First-principles data

At the r2SCAN meta-GGA level, Ag2ZnSiS3Se (No. 8) shows a volume of 21.5 Å³ per atom.
At the HSE06 hybrid DFT level, LaScGa4 (No. 191) shows a volume of 20.3 Å³ per atom.
According to HISS+SOC, Pb3CdTe4 (No. 47) (-2% isotropic strain within the (001) plane) has a volume of 31.7 Å³ per atom.
At the DFT (PBEsol) level, rutile HfO2 (No. 136) shows a volume of 12.3 Å³ per atom. Experimentally, HfO2 (P21/c) has a volume of 11.53 Å³/atom (diffraction).